First-principles data

PET-MAD-S 1.6 (machine-learned potential) run on Hf3Ti3CN5 (P2/m) finished: wavenumber of the lowest-lying optical phonon at the Brillouin zone centre (negative if imaginary) = 105.2 cm^-1
LDA run on monoclinic ordered Hg0.375Zn0.625S (Pm), +1% uniaxial strain along [010] finished: average electron effective mass = 0.11 m_e
RPBE run on rock-salt NaCl finished: formation energy from the elements = -1.9 eV/atom; vs lab value: formation enthalpy = -411 kJ/mol (298 K, bomb calorimetry)
WC+SOC run on tetragonal CoNi2Si6 (I4/mmm) finished: density of states within about 0.2 eV of the Fermi energy = 0.165 states/eV per atom
PBEsol run on cubic Pb2SnTiO6 (Fm-3m), -0.75% biaxial strain in the (001) plane finished: directionally averaged hole effective mass (harmonic mean) = 0.505 m_e, energy difference ΔE with respect to the unstrained lattice = 1.567 meV/atom, mean in-plane normal stress in the tension-positive convention = -2.525 GPa
SevenNet-l3i5 (machine-learned potential) run on trigonal TaCr2MoCN3 (P3m1) (remark: without LO-TO splitting) finished: maximum zone-center phonon frequency (no LO-TO splitting) = 702 cm^-1
LDA run on cubic lead(II) metasilicate (Pm-3m), +2.25% shear strain between [001] and [110] finished: calculated lowest direct band-gap energy E_dir = 2.968 eV
GW (G0W0 from LDA) run on trigonal ordered W0.5Mo0.5SSe (P3m1), +4.5% biaxial strain in the (0001) plane, other dimensions held (remark: doubtful) finished: calculated bandgap energy = 0.8 eV; vs lab value: W0.5Mo0.5SSe (alloy, P63/mmc): optical gap = 1.74 eV (nanostructure, UV-Vis absorbance)
PBEsol run on rhombohedral ordered Sc0.625Al0.375N (R-3m), -4.5% uniaxial strain along [1-100], other dimensions held finished: calculated bandgap energy = 0.2 eV
PBE run on hexagonal ZnAl2PbO6 (P-6m2) finished: volume per atom = 12 Å3/atom
PBEsol run on HfNbSeSTe2, two-dimensional structure, +1.2% uniaxial strain in its plane, at right angles to a shortest lattice vector (remark: doubtful) finished: density of states within about 0.2 eV of the Fermi energy = 0.636 states/eV per atom
PBEsol run on tetragonal NbWC (P4/nmm) finished: density of states within about 0.2 eV of the Fermi energy = 0.474 states/eV per atom